GGA-PBE run on VNbO4 [Cmmm], (010)-plane biaxial strain: -1% finished: DOS near EF (about ±0.2 eV) = 0.553 states/eV per atom, spin polarization around the Fermi energy = 81.62 %, maximum site-projected spin moment = 1.448 Bohr magnetons
GGA-PBE run on purple plague (AuAl2) finished: DOS near EF (about ±0.2 eV) = 0.306 states/eV per atom, average band velocity magnitude at EF = 10.96 10⁵ m/s, GH = 38.33 GPa, Young's modulus (Voigt–Reuss–Hill average) = 102.5 GPa, elastic stiffness coefficient c11 = 139.7 GPa, elastic stiffness coefficient c12 = 87.38 GPa
optB86b-vdW run on VReTe4 [P-6m2], P = 0.5 GPa finished: DOS near EF (about ±0.2 eV) = 0.685 states/eV per atom, spin polarization around the Fermi energy = -29.92 %, maximum site-projected spin moment = 0.807 Bohr magnetons
LAK run on Ru2CoNi [P2/m] finished: DOS near EF (about ±0.2 eV) = 0.807 states/eV per atom, average band velocity magnitude at EF = 4.042 10⁵ m/s, spin polarization around the Fermi energy = -25.99 %, maximum site-projected spin moment = 2.188 Bohr magnetons
RPBE run on NiPt [P4/mmm], in the unit cell of NiFe finished: DOS near EF (about ±0.2 eV) = 1.470 states/eV per atom, average band velocity magnitude at EF = 3.364 10⁵ m/s, spin polarization around the Fermi energy = -35.80 %, maximum site-projected spin moment = 0.570 Bohr magnetons [experiment: unstrained Ni0.5Pt0.5 (alloy, Fm-3m): ordered moment 0.28 μB (for Ni, magnetic diffuse neutron scattering)]
GGA-PBE run on BiRuAl2O6 [R3], in the unit cell of BiRuFe2O6 finished: DOS near EF (about ±0.2 eV) = 0.447 states/eV per atom, spin polarization around the Fermi energy = -97.43 %, maximum site-projected spin moment = 0.757 Bohr magnetons
PBE+D3(BJ) run on ordered In0.8Ga0.2Bi [R3m], (0001)-plane biaxial strain: +2.25% (remark: doubtful) finished: DOS near EF (about ±0.2 eV) = 0.122 states/eV per atom
MS2 run on PtPd3Ni2Si3 [Amm2], uniaxial strain ∥ [100]: +3% finished: DOS near EF (about ±0.2 eV) = 0.221 states/eV per atom